Crystal & Theory & Bulk modulus [GPa] & expt. \\
\hline
Mn5Si3-type pentatitanium trisilicide & LAK & 150 & bulk modulus = 140 GPa (single crystal, Hill average of elastic constants measured by resonance) \\